Computed values

According to DFT (PBE), the (001) surface of rock-salt CsCl in Fm-3m (10.3 Å film) has a theoretical band gap E_g of 4.87 eV. In the lab, bulk CsCl (Pm-3m) shows a band gap of 8.3 eV.

At the PBE0@PBE level, a sheet of WMoO6 in Pm (2 layers) shows a theoretical band gap E_g of 2.91 eV.

According to DFT (PBEsol), Al3InN4 (aluminum indium nitride) in Pm-3m has a theoretical band gap E_g of 1.85 eV.

At the r²SCAN+D4 level, a (111) slab of cubic diamond (carbon) (22.7 Å film, hydrogen-capped) shows a theoretical band gap E_g of 3.00 eV. Experiment gives bulk C (diamond, Fd-3m) a band gap of 5.5 eV (bulk).

According to DFT-LDA, a (10-10) slab of HfTiN2 (hafnium titanium nitride) in P-3m1 (5.3 Å film) has a theoretical band gap E_g of 0.00 eV.

At the DFT (PBEsol) level, α′-InAg3 in Pm-3m shows a theoretical band gap E_g of 0.00 eV.

At the B3LYP level, Ge2Se3S in Cm shows a theoretical band gap E_g of 2.16 eV.

At the HSE06@PBE level, a (11-20) film of MgZnSe2 (about 8 Å thick) shows a theoretical band gap E_g of 3.38 eV.

According to HSE06+D3(BJ), cubic barium titanate has a theoretical band gap E_g of 3.27 eV. As measured, it has a band gap of 3.41 eV (thermal gap from high-temperature equilibrium conductivity (above 600 C), conductivity minimum vs PO2).

According to HSE06@PBE, NaGeNO in Pca21 has a theoretical band gap E_g of 4.37 eV.

At the DFT (PBEsol) level, MgZnO2 (magnesium zinc oxide) in Cmmm shows a theoretical band gap E_g of 1.94 eV. Experimentally, Mg0.5Zn0.5O (alloy) has a band gap of 4.5 eV (film, metastable solid solution).

According to HSE06@PBE, the monoclinic indium germanate (110) surface (10.6 Å film) has a theoretical band gap E_g of 3.20 eV. Experimentally, bulk In2Ge2O7 (C2/m) has a band gap of 4.43 eV.

At the DFT (PBEsol) level, CoPd intermetallic in P-6m2 shows a theoretical band gap E_g of 0.00 eV. When Pd0.5Co0.5 (alloy) is measured, the band gap is 0 eV (metallic, no gap).

According to DFT (PBE), the (110) surface of zinc-blende GaN in F-43m (6.4 Å film) has a theoretical band gap E_g of 1.73 eV. When bulk GaN (β, F-43m) is measured, the band gap is 3.23 eV (300 K, direct).

According to DFT (PBE), the (11-20) surface of CdZnS2 in P3m1 (6.0 Å film) has a theoretical band gap E_g of 2.22 eV.

At the r2SCAN meta-GGA level, a (111) film of strontium hydride (about 10 Å thick) shows a theoretical band gap E_g of 2.01 eV.

At the DFT-LDA level, the MgAgAs-type PtTiGe (110) surface (10.5 Å film) (remark: doubtful: the gap is so narrow that the bands may be crossed or inverted) shows a theoretical band gap E_g of 0.11 eV.

According to r2SCAN meta-GGA, GeC3Si4O16 in C2 has a theoretical band gap E_g of 6.24 eV.

According to DFT (PBE), Mg2ZnSi2 (magnesium zinc silicide) in P2/c has a theoretical band gap E_g of 0.00 eV.

According to DFT (PBEsol), the CaBa2B2O6 (100) surface in C2/m (12.6 Å film) has a theoretical band gap E_g of 3.11 eV.

At the DFT (PBEsol) level, a (001) slab of MnCu5 intermetallic in P2/m (19.0 Å film) shows a theoretical band gap E_g of 0.00 eV.

At the DFT (PBE) level, the zirconium disulfide (010) surface in P21/c (6.3 Å film) shows a theoretical band gap E_g of 0.88 eV. In experiments on bulk ZrS2 (C6, P-3m1), the band gap is 1.68 eV (indirect).

At the DFT (PBEsol) level, the (110) surface of zinc-blende BP in F-43m (8.0 Å film) shows a theoretical band gap E_g of 0.45 eV. Experiment gives bulk BP (adamantine, F-43m) a band gap of 2.0 eV (300 K).

At the DFT-LDA level, copper indium sulfide in P63/mmc shows a theoretical band gap E_g of 0.55 eV. As measured, CuInS2 (I-42d) has a band gap of 1.5 eV (optical absorption and thermoreflectance).